First-principles data

Hf3ZrCN3 (I4mm) was studied in MACE-MPA-0 (machine-learned potential), where its volume equals 11.9 Å³/atom.
Within PBE+D3(BJ), monoclinic Pt4 S10 Ta1 (C2/m) (-2% biaxial strain in the (100) plane) is found to have a volume of 17.8 Å³/atom.
Within DFT (LDA), CaF2-type CoSi₂ is found to have a volume of 12.3 Å³/atom. In the lab, it shows a volume of 12.87 Å³/atom (diffraction).
orthorhombic Ta1 W1 (Cmmm) (-4.5% uniaxial strain along [010]) was studied in MACE-MPA-0 (machine-learned potential), where its volume equals 16.8 Å³/atom.